1. trigonal Na₃Bi (sodium bismuthide) [P-3c1, no. 165]: PBEsol E_form -0.4 eV/atom; vs experiment: Na3Bi (P63/mmc): formation enthalpy = -180 kJ/mol, or -0.46 eV/atom (powder, experimental enthalpy quoted from thermochemical tables)
2. rhombohedral Co-Al compound Co₃Al₄ [R-3m, no. 166]: r²SCAN E_form -0.4 eV/atom
3. orthorhombic NiV₂O₆ (nickel metavanadate) [Amm2, no. 38]: mBEEF (remark: doubtful: it includes the strain energy of another functional's geometry) E_form -2.2 eV/atom
4. Ni8Sb [I4/mmm]: HSE06 (remark: doubtful: it includes the strain energy of another functional's geometry) E_form -0.1 eV/atom
5. monoclinic Co-Rh-Pd compound Co₂RhPd₁₂ [C2/m, no. 12]: SevenNet-0 (machine-learned potential) E_form 0.0 eV/atom
6. monoclinic CsKAs₂F₈ [C2, no. 5]: PBEsol+D3(BJ) E_form -2.4 eV/atom
7. tetragonal Mo-Ni compound MoNi₂ [I4/mmm, no. 139]: LDA (remark: doubtful: it includes the strain energy of another functional's geometry) E_form 0.0 eV/atom
8. triclinic La₅Lu₃Si₈O₂₈ [P1, no. 1]: r²SCAN E_form -3.4 eV/atom
9. Zr5Ti3N8 [P4/mmm]: r2SCAN+rVV10 (remark: doubtful: it includes the strain energy of another functional's geometry) E_form -2.0 eV/atom
10. Ni3Pd3InSn [Pm]: OFR2 (remark: doubtful: it includes the strain energy of another functional's geometry) E_form -0.3 eV/atom
11. tetragonal hafnium zirconium tantalum silicide (HfZrTa₂Si₂) [I4mm, no. 107]: r2SCAN+SOC (remark: doubtful: it includes the strain energy of another functional's geometry) E_form -0.7 eV/atom
12. tetragonal Sn-Pb compound SnPb₃ [I-42d, no. 122]: PET-MAD-S 1.6 (machine-learned potential) E_form 0.1 eV/atom
13. tetragonal Ba-Sr-In compound Ba₂SrIn [P4/mmm, no. 123]: HSE06 E_form -0.3 eV/atom
14. monoclinic HfSnSSe₃ [Pm, no. 6], freestanding sheet, layer count 1: r2SCAN+D3(BJ) E_form -0.9 eV/atom
15. rhombohedral Ta-Ir compound Ta₇Ir₆ [R-3m, no. 166]: r²SCAN E_form -0.6 eV/atom
16. monoclinic Mg₂Cd₈S₆Te₃Se [Pm, no. 6]: HSE06 E_form -0.8 eV/atom